First-principles data

CsS₂Sc in R3̄m, no. 166 was studied in MACE-MPA-0 (machine-learned potential), where its Voigt–Reuss–Hill shear modulus equals 28.13 GPa, its Young's modulus E in the Hill approximation equals 69.60 GPa, its C11 equals 81.46 GPa, its C12 equals 24.33 GPa, its C13 equals 21.83 GPa and its C33 equals 99.07 GPa.
Within PET-OMat-S (machine-learned potential), Fe5CoPd6 in Immm is found to have a Voigt–Reuss–Hill shear modulus of 73.09 GPa, a Young's modulus E in the Hill approximation of 187.6 GPa, a VRH Poisson's ratio of 0.284, an isotropic aggregate V_P of 4.955 km/s, a transverse sound velocity v_t of the polycrystalline aggregate of 2.723 km/s and an elastic Debye temperature θ_D of 377.6 K.
Within PET-OMat-S (machine-learned potential), Al₅Co₆Ta in Cmmm, no. 65 is found to have a Voigt–Reuss–Hill shear modulus of 68.27 GPa, a Young's modulus E in the Hill approximation of 181.4 GPa, a VRH Poisson's ratio of 0.329, an isotropic aggregate V_P of 5.930 km/s, a transverse sound velocity v_t of the polycrystalline aggregate of 2.995 km/s and an elastic Debye temperature θ_D of 434.6 K.
CrRu₄ in I4/m, no. 87 was studied in MACE-MPA-0 (machine-learned potential), where its Voigt–Reuss–Hill shear modulus equals 172.6 GPa, its Young's modulus E in the Hill approximation equals 433.3 GPa, its C11 equals 484.9 GPa, its C12 equals 178.9 GPa, its C13 equals 217.2 GPa and its C33 equals 459.0 GPa.
HfSiZr in I4/mmm, no. 139 (in the ZrTiSi lattice) was studied in PET-OMat-S (machine-learned potential), where its Voigt–Reuss–Hill shear modulus equals 69.40 GPa, its Young's modulus E in the Hill approximation equals 183.9 GPa, its C11 equals 235.1 GPa, its C12 equals 179.3 GPa, its C13 equals 106.0 GPa and its C33 equals 323.5 GPa.
AuCs₄O₂RbSe in P4/mmm, no. 123 was studied in SevenNet-0 (machine-learned potential), where its Voigt–Reuss–Hill shear modulus equals 7.78 GPa, its Young's modulus E in the Hill approximation equals 20.28 GPa, its C11 equals 31.47 GPa, its C12 equals 7.18 GPa, its C13 equals 9.23 GPa and its C33 equals 42.32 GPa.
Within PET-OMat-S (machine-learned potential), Nb₂TaW₆ in C2/m, no. 12 is found to have a Voigt–Reuss–Hill shear modulus of 92.27 GPa, a Young's modulus E in the Hill approximation of 246.8 GPa, a VRH Poisson's ratio of 0.338, an isotropic aggregate V_P of 4.823 km/s, a transverse sound velocity v_t of the polycrystalline aggregate of 2.388 km/s and an elastic Debye temperature θ_D of 311.9 K.
B₂CoTa₂ in Immm, no. 71 was studied in PET-OMat-S (machine-learned potential), where its Voigt–Reuss–Hill shear modulus equals 167.7 GPa, its Young's modulus E in the Hill approximation equals 414.6 GPa, its VRH Poisson's ratio equals 0.236, its isotropic aggregate V_P equals 6.056 km/s, its transverse sound velocity v_t of the polycrystalline aggregate equals 3.560 km/s and its elastic Debye temperature θ_D equals 526.6 K.
ordered CaSrSi₀.₅Ge₀.₅ in P4̄m2, no. 115 was studied in DFT (PBEsol), where its Voigt–Reuss–Hill shear modulus equals 19.81 GPa, its Young's modulus E in the Hill approximation equals 49.75 GPa, its C11 equals 58.99 GPa, its C12 equals 29.38 GPa and its C13 equals 13.44 GPa.
Within SevenNet-l3i5 (machine-learned potential), Cu₂In₃Y₃ in P6̄2m, no. 189 is found to have a Voigt–Reuss–Hill shear modulus of 18.30 GPa, a Young's modulus E in the Hill approximation of 50.22 GPa, a C11 of 87.67 GPa, a C12 of 55.77 GPa, a C13 of 57.74 GPa and a C33 of 73.88 GPa.
In the lab, Ge (Fd-3m) shows a shear modulus of 52 GPa (300 K, sqrt(C44(C11-C12)/2) from single-crystal constants), a Young's modulus of 137.1 GPa (diamond, single crystal, in the (111) plane), a C11 of 128.9 GPa (cubic, single crystal), a C12 of 48.3 GPa (single crystal, 298 K, adiabatic), a C44 of 67 GPa (single crystal, 293 K, ultrasonic) and a Poisson's ratio of 0.28. Within GFN1-xTB (tight binding), germanium (Ge) is found to have a Voigt–Reuss–Hill shear modulus of 32.60 GPa, a Young's modulus E in the Hill approximation of 84.54 GPa, a C11 of 103.6 GPa, a C12 of 52.19 GPa, a C44 of 38.20 GPa and a VRH Poisson's ratio of 0.297.
Within DFT (PBEsol), Cr₂MnV₅ in I4/mmm, no. 139 (remark: doubtful) is found to have a Voigt–Reuss–Hill shear modulus of 55.90 GPa and a VRH Poisson's ratio of 0.389.
Ta6NbMo5 in Immm was studied in MACE-MPA-0 (machine-learned potential), where its Voigt–Reuss–Hill shear modulus equals 63.83 GPa, its Young's modulus E in the Hill approximation equals 176.5 GPa, its VRH Poisson's ratio equals 0.382, its isotropic aggregate V_P equals 4.996 km/s, its transverse sound velocity v_t of the polycrystalline aggregate equals 2.181 km/s and its elastic Debye temperature θ_D equals 284.6 K.
Within DFT (PBEsol), Cs2PdNiH6 in P-3m1 is found to have a Voigt–Reuss–Hill shear modulus of 12.08 GPa, a Young's modulus E in the Hill approximation of 31.39 GPa, a C11 of 34.22 GPa, a C12 of 15.34 GPa, a C13 of 5.15 GPa and a C33 of 147.7 GPa.
Within PET-OMAD-S (machine-learned potential), GeNb₂Si₂TaTi₃ in Cm, no. 8 is found to have a Voigt–Reuss–Hill shear modulus of 77.43 GPa, a Young's modulus E in the Hill approximation of 200.6 GPa, a maximum zone-centre phonon frequency ω_max of the modelled cell of 410.9 cm^-1, an energy relative to the Amm2 ordering of 0.162 meV atom⁻¹, a VRH Poisson's ratio of 0.295 and an isotropic aggregate V_P of 5.963 km/s.
Within PET-OMAD-S (machine-learned potential), As₄W₃ in I4/mmm, no. 139 is found to have a Voigt–Reuss–Hill shear modulus of 98.11 GPa, a Young's modulus E in the Hill approximation of 244.1 GPa, a C11 of 305.2 GPa, a C12 of 151.4 GPa, a C13 of 80.52 GPa and a C33 of 229.5 GPa.
CsF₆GeNa in P312, no. 149 was studied in DFT (PBEsol), where its Voigt–Reuss–Hill shear modulus equals 8.89 GPa, its Young's modulus E in the Hill approximation equals 23.67 GPa, its C11 equals 38.17 GPa, its C12 equals 21.75 GPa and its C13 equals 15.57 GPa.
Within rev-vdW-DF2, Al₂S₄Te in C2/m, no. 12 (in the In₂TeS₄ lattice) is found to have a Voigt–Reuss–Hill shear modulus of 10.55 GPa, a Young's modulus E in the Hill approximation of 23.12 GPa and a VRH Poisson's ratio of 0.095.
Experimentally, CoPt3 (Pm-3m) has a C11 of 297 GPa (L12 ordered (Cu3Au type), single crystal, 300 K, inelastic neutron scattering) and a C44 of 102 GPa (L12 ordered (Cu3Au type), single crystal, 300 K, inelastic neutron scattering). Within PET-OMat-S (machine-learned potential), L12-ordered CoPt₃ is found to have a Voigt–Reuss–Hill shear modulus of 80.51 GPa, a Young's modulus E in the Hill approximation of 214.8 GPa, a C11 of 291.1 GPa, a C12 of 177.2 GPa, a C44 of 101.6 GPa and a VRH Poisson's ratio of 0.334.
Within DFT (PBEsol), TiPdSi in Pnma is found to have a Voigt–Reuss–Hill shear modulus of 95.05 GPa, a Young's modulus E in the Hill approximation of 242.9 GPa, a VRH Poisson's ratio of 0.278, an isotropic aggregate V_P of 6.649 km/s, a transverse sound velocity v_t of the polycrystalline aggregate of 3.688 km/s and an elastic Debye temperature θ_D of 502.2 K.
Within PET-MAD-S 1.6 (machine-learned potential), CsKSb3 in Fmmm is found to have a Voigt–Reuss–Hill shear modulus of 5.53 GPa, a Young's modulus E in the Hill approximation of 14.12 GPa, a VRH Poisson's ratio of 0.277, an isotropic aggregate V_P of 2.116 km/s, a transverse sound velocity v_t of the polycrystalline aggregate of 1.176 km/s and an elastic Debye temperature θ_D of 109.9 K.
As₂Cu₂PbSr in P3̄m1, no. 164 was studied in PET-MAD-S 1.6 (machine-learned potential), where its Voigt–Reuss–Hill shear modulus equals 31.24 GPa, its Young's modulus E in the Hill approximation equals 79.90 GPa, its C11 equals 123.9 GPa, its C12 equals 45.72 GPa, its C13 equals 36.99 GPa and its C33 equals 74.45 GPa.
AsSc₄Se₄ in C2/m, no. 12 was studied in PET-OMAD-S (machine-learned potential), where its Voigt–Reuss–Hill shear modulus equals 38.01 GPa, its Young's modulus E in the Hill approximation equals 93.66 GPa, its VRH Poisson's ratio equals 0.232, its isotropic aggregate V_P equals 4.733 km/s, its transverse sound velocity v_t of the polycrystalline aggregate equals 2.796 km/s and its elastic Debye temperature θ_D equals 330.9 K.
AuGeSb in F-43m was studied in PET-OMat-S (machine-learned potential), where its Voigt–Reuss–Hill shear modulus equals 6.38 GPa, its Young's modulus E in the Hill approximation equals 18.66 GPa, its C11 equals 99.89 GPa, its C12 equals 75.71 GPa, its C44 equals 4.03 GPa and its VRH Poisson's ratio equals 0.463.
Within PET-OMAD-S (machine-learned potential), Ruddlesden-Popper Ba2SnO4 in I4/mmm is found to have a Voigt–Reuss–Hill shear modulus of 51.92 GPa, a Young's modulus E in the Hill approximation of 133.5 GPa, a C11 of 187.4 GPa, a C12 of 49.92 GPa, a C13 of 67.31 GPa and a C33 of 193.4 GPa.
Within DFT (PBEsol), Hg3STe2 in Imm2 is found to have a Voigt–Reuss–Hill shear modulus of 14.37 GPa, a Young's modulus E in the Hill approximation of 39.07 GPa, a VRH Poisson's ratio of 0.360, an isotropic aggregate V_P of 2.890 km/s, a transverse sound velocity v_t of the polycrystalline aggregate of 1.352 km/s and an elastic Debye temperature θ_D of 143.8 K.
LaS₂Tl in R3̄m, no. 166 was studied in MACE-MPA-0 (machine-learned potential), where its Voigt–Reuss–Hill shear modulus equals 20.03 GPa, its Young's modulus E in the Hill approximation equals 51.31 GPa, its C11 equals 74.37 GPa, its C12 equals 24.35 GPa, its C13 equals 25.53 GPa and its C33 equals 55.23 GPa.
Au₅S₄Sb in P1̄, no. 2 was studied in PET-MAD-S 1.6 (machine-learned potential), where its Voigt–Reuss–Hill shear modulus equals 14.34 GPa, its Young's modulus E in the Hill approximation equals 38.29 GPa, its VRH Poisson's ratio equals 0.336, its isotropic aggregate V_P equals 2.511 km/s, its transverse sound velocity v_t of the polycrystalline aggregate equals 1.249 km/s and its elastic Debye temperature θ_D equals 148.2 K.
As₆Ba₄BiCu₈Sn in I4̄2m, no. 121 was studied in PET-OMat-S (machine-learned potential), where its Voigt–Reuss–Hill shear modulus equals 30.15 GPa, its Young's modulus E in the Hill approximation equals 78.09 GPa, its C11 equals 107.2 GPa, its C12 equals 37.78 GPa, its C13 equals 45.61 GPa and its C33 equals 98.85 GPa.
Within PET-OMAD-S (machine-learned potential), LiMgPt₃Si in R3m, no. 160 is found to have a Voigt–Reuss–Hill shear modulus of 69.13 GPa, a Young's modulus E in the Hill approximation of 180.0 GPa, a C11 of 272.7 GPa, a C12 of 99.16 GPa, a C13 of 91.50 GPa and a C33 of 252.8 GPa.
Ba2SnGeO6 in P4/mmm was studied in rigid-ion Morse (force field), where its Voigt–Reuss–Hill shear modulus equals 96.54 GPa, its Young's modulus E in the Hill approximation equals 242.8 GPa, its C11 equals 253.4 GPa, its C12 equals 116.8 GPa, its C13 equals 123.0 GPa and its C33 equals 273.1 GPa.
C₂NZr₃ in Immm, no. 71 was studied in PET-OMAD-S (machine-learned potential), where its Voigt–Reuss–Hill shear modulus equals 155.1 GPa, its Young's modulus E in the Hill approximation equals 377.9 GPa, its VRH Poisson's ratio equals 0.218, its isotropic aggregate V_P equals 7.863 km/s, its transverse sound velocity v_t of the polycrystalline aggregate equals 4.721 km/s and its elastic Debye temperature θ_D equals 671.8 K.